According to MACE-MPA-0 (machine-learned potential), Au3P2 [#115] (remark: doubtful: the cell is unstable against strain in DFT) has an elastic stiffness coefficient c11 of 138.7 GPa, an elastic stiffness coefficient c12 of 101.1 GPa, an elastic stiffness coefficient c13 of 86.49 GPa, an elastic stiffness coefficient c33 of 122.1 GPa and an elastic stiffness coefficient c44 of -28.64 GPa.
At the r²SCAN+D3(BJ)-ATM level, BeHgS2 [#8] (+1.5% biaxial strain parallel to (001)) shows a calculated bandgap energy of 1.49 eV.
According to HSE06 hybrid DFT, wolframite-type NiMoO4 (-2% biaxial strain parallel to (010)) (remark: not the ground state; without LO-TO splitting) has a highest phonon wavenumber at q = 0 (without LO–TO splitting) of 917 cm-1. As measured, unstrained NiMoO4 (P2/c) has a highest zone-centre phonon of 852 cm⁻¹ (polycrystal, 295 K, Raman spectroscopy).
At the DFT (PBEsol) level, NbWRu6Si4 [#139] (2 GPa) shows a lattice parameter a of 4.069 Å, a lattice parameter c of 18.93 Å, a density of 10.55 g/cm^3, an average nearest-neighbor distance of 2.516 Å, a smallest first-neighbour distance of tungsten of 2.755 Å and a first-shell W bond distance (max.) of 3.243 Å.